Simulation summary

1. CrCo3S4Br4, sheet: PBE ⟨dNN⟩ 2.318 Å, thickness between the outermost atoms 5.503 Å, unit-cell edge length a 6.858 Å, b 8.997 Å, average bond length from Cr to its 6 closest atoms 2.406 Å, average bond length from Co to its 6 closest atoms 2.322 Å
2. α-SnO, freestanding sheet, 2 monolayers: r2SCAN+rVV10 calculated energy band gap 1.21 eV; vs experimental value: SnO (P4/nmm): optical gap = 4.2 eV (nanostructure, 1 layer, electron energy-loss onset)
3. Cu3NbSe2S2 [No. 35], neutral vacant Nb site (VNb), 32 atoms/cell: SCAN total magnetization of the cell 1 Bohr magnetons, largest atomic spin magnetic moment 0.155 Bohr magnetons
4. NiFe [No. 166], (10-10)-oriented surface, 5.7 Å thin film: PBEsol E_vac − EF 4.68 eV
5. ZrNb3 [Cmmm], (010) surface, 7.2 Å film: PBEsol surface energy 1.99 J/m^2
6. BiNbC2 [No. 160], freestanding sheet, 1L: PBE (remark: doubtful) CBM depth below vacuum 4.88 eV
7. ordered AlP0.5As0.5 [No. 160]: vdW-DF-cx (remark: doubtful: it includes the strain energy of another functional's geometry) formation energy per atom -0.54 eV/atom
8. cubic BP, (110)-oriented surface, 6.4 Å thin film: PBE CBM depth below vacuum 5.13 eV
9. ordered Zr0.5Ti0.5GeSi [No. 22], (110)-oriented surface, 4.3 Å thin film: LDA (remark: doubtful: it includes the strain energy of another functional's geometry) surface energy 1.51 J/m^2
10. ordered Sn0.25Si0.75O2 [No. 5], neutral vacant Si site (VSi) (site 2 of 2), 24 atoms/cell: HSE06@PBE calculated E_LUMO − E_HOMO 2.085 eV, total magnetization of the cell 4 Bohr magnetons, largest atomic spin magnetic moment 0.557 Bohr magnetons
11. SrCd2PAs [No. 99], Au-for-Cd substitution (AuCd), 1 out of 12: r2SCAN unit-cell edge length a 4.382 Å, c-axis lattice parameter 7.233 Å, average of the 8 shortest interatomic distances from the doping site 3.077 Å, volume change per atom -0.723 %
12. In8TeSeS6 [Cm]: PBE hole effective mass mh* harmonically averaged over directions 0.878 mₑ, shear modulus (VRH average) 13.40 GPa, polycrystalline Young's modulus (Hill) 31.37 GPa, highest Γ-point phonon frequency of the simulation cell 302.9 1/cm, In4SeS3–In4TeS3 mixing energy (Pm endmembers as reference) 0.984 meV atom⁻¹, Hill-averaged Poisson ratio 0.171
13. Si4C3Ge [Cm]: PBEsol unit-cell edge length a 12.32 Å, b 3.194 Å, c-axis lattice parameter 5.763 Å, mass density 3.650 g/cc, ⟨dNN⟩ 1.957 Å, conventional unit cell angle β 117.5 °
14. FeNiZnSn [No. 99], (110)-oriented surface, 4.3 Å thin film: PBE ⟨dNN⟩ 2.484 Å, slab thickness between the outermost nuclei 3.247 Å, shortest interatomic distance d_min 2.440 Å
15. PbMnCl2I2 [P2/m]: MACE-MPA-0+D3(BJ) (machine-learned potential) lowest zone-center optical phonon frequency (negative if imaginary) 47.46 1/cm
16. CoNiSi4 [No. 123], neutral antisite Si on the Ni sublattice (SiNi), 24-atom simulation cell, with respect to the elemental phases: MACE-MPA-0 (machine-learned potential) defect formation energy 2.88 eV
17. IrTe2, (100) thin film, thickness t ≈ 10 Å: r2SCAN density of states within about 0.2 eV of the Fermi energy 0.486 states/eV per atom
18. ZrGeTe4 [No. 36]: r2SCAN+D3(BJ) unit-cell edge length a 4.007 Å, b 16.23 Å, c-axis lattice parameter 11.06 Å; vs experimental value: a = 3.979, b = 15.93, c = 10.996 Å (150 K, diffraction, on the paper's own axes)
19. ordered AlP0.5Sb0.5 [No. 8]: PBE unit-cell edge length a 13.69 Å, b 4.143 Å, c-axis lattice parameter 7.189 Å, mass density 3.419 g/cc, ⟨dNN⟩ 2.464 Å, conventional unit cell angle β 100.1 °
20. anti-NiAs-type RhB: PBE density of states within about 0.4 eV of the Fermi energy 0.134 states/eV per atom
21. antifluorite Mg2Ge [Fm-3m], (311) surface, 13.4 Å film: HSEsol E_vac − EF 3.98 eV
22. Li2Mg [Cmcm], (100) surface, 12.2 Å film: BLYP E_vac − EF 2.36 eV
23. Ga5PAs4 [R3m], (11-20) surface, 8.1 Å film: HSE06+D3(BJ) VBM depth below vacuum 5.46 eV
24. Pb2TeSe [Cm]: PET-OMAD-S (machine-learned potential) formation energy per atom -0.40 eV/atom